crystal; space group; method; result; experimental value
rhombohedral Al2Se3(0001) slab; R-3c, #167; DFT (r2SCAN); ionisation energy 6.57 eV; -
cubic BaScO3; Pm-3m, #221; DFT (r2SCAN); mean atomic volume 14.6 Å³ per atom; -
monoclinic Hf2ZrO; Cc, #9; derived from r²SCAN and from the RPA on formation and cohesion (on r²SCAN's orbitals); absolute deviation of the functional's formation energy E_f from the RPA value 0.039 eV per atom; -
monoclinic Ba3PdIn2(010) slab; C2/c, #15; DFT (r2SCAN); work function Φ 1.91 eV; -
kalicinite (KHCO3); -; r²SCAN+rVV10; calculated energy band gap 5.86 eV; -
orthorhombic Fe2SiO4; Pnma, #62; r²SCAN+U; "G-modulus 45.9 GPa; elastic modulus (E) 124 GPa"; shear modulus 50 GPa (fayalite), Young's modulus 141 GPa (296 K, from the bulk modulus and Poisson's ratio measured by Chung)
SrTeO3; P21/c; hybrid DFT (HSE06); calculated energy band gap 4.99 eV; -
triclinic Ba3As2O6; P-1, #2; DFT (r2SCAN); formation enthalpy -2.45 eV per atom; -
Tl2Te3; C2/c; DFT (r2SCAN); "mass per unit volume 7.56 g/cm^3; formation energy ΔE_cp relative to the most competing phases -6 meV atom⁻¹; energy of cohesion 2.43 eV per atom"; Tl2Te3 (monoclinic, Cc): density 7.988 g/cm³ (X-ray density, X-ray diffraction)
orthorhombic Sr5(BO3)3Br; C222_1, #20; PBE0; magnetic moment 0.00 μ_B/atom; -
orthorhombic Li4Ca(BO3)2; Pnnm, #58; DFT (r2SCAN); magnetic moment 0.00 μ_B/atom; -
Mo4Co2C; Fd-3m; r²SCAN+DMFT at 600 K with a fixed double counting, paramagnetic; "E_g (DMFT, paramagnetic) 0.0 eV; DMFT mass enhancement 1.30; Sommerfeld parameter γ per f.u. in dynamical mean-field theory (DMFT) 22.5 mJ/(mol K²); instantaneous on-site magnetic moment m_inst (DMFT) 1.747 μB; long-lived local magnetic moment (DMFT) 0.23 μB"; -